We ran DFT (PBE) on trigonal PdCo (P-3m1) (3 + 3 superlattice) and found that its bulk resistivity × MFP, directional mean is 7.232 10⁻¹⁶ Ω m², its in-plane ρ0 × λ (⊥ c) is 5.808 10⁻¹⁶ Ω m² and its c-axis resistivity–mean free path product is 14.19 10⁻¹⁶ Ω m².
In experiments on Mg3As2 (Pn-3m), the volume is 22.70 Å³/atom (diffraction). When Mg3As2 (Pn-3m) is calculated with DFT (PBEsol), the cell volume per atom is 23.4 Å³ per atom.
We ran r2SCAN meta-GGA on tetragonal Ni2FeMn (I4/mmm) (remark: doubtful: it includes the strain energy of another functional's geometry) and found that its ΔEf is -0.13 eV per atom.
We ran WC on monoclinic ordered YTa0.5Nb0.5O4 (P2) (1 + 1 superlattice) (remark: doubtful: it includes the strain energy of another functional's geometry) and found that its ΔEf is -3.32 eV per atom.
We ran r2SCAN+D3(BJ) on a two-dimensional crystal of CuI and found that its E_vac − E_CBM is 2.39 eV.
We ran DFT-LDA on hexagonal ordered Ba0.5Sr0.5PtAs (P-6m2) (4 + 4 superlattice) and found that its calculated E_gap is 0.00 eV.
We ran PBE+D3(BJ) on a sheet of NbS2 (two layers, turned 180°, S over a hollow) and found that its unit cell dimension a is 3.303 Å, its avg. NN distance rNN is 2.465 Å, its height difference Δz between the highest and lowest atoms is 8.942 Å and its center-to-center interlayer distance is 5.802 Å.
When monoclinic ordered Ga1.5Al0.5NSb (Cm) is calculated with MACE-MPA-0 (machine-learned potential), the cell volume per atom is 19.2 Å³ per atom.
We ran r2SCAN+rVV10 on tetragonal AuAg (P4/mmm) (1 + 1 superlattice) and found that its cell volume per atom is 17.2 Å³ per atom.
When a two-dimensional crystal of InTe (two layers, parallel, Te over In) is calculated with DFT (PBEsol), the calculated E_gap is 0.97 eV.
When trigonal ordered Mg0.5Hg0.5Te (P3m1) is calculated with r2SCAN meta-GGA (remark: doubtful: it includes the strain energy of another functional's geometry), the ΔEf is -0.61 eV per atom.
We ran MACE-MPA-0 (machine-learned potential) on monoclinic ordered SnS0.5Te0.5 (Pm) and found that its cell volume per atom is 30.9 Å³ per atom.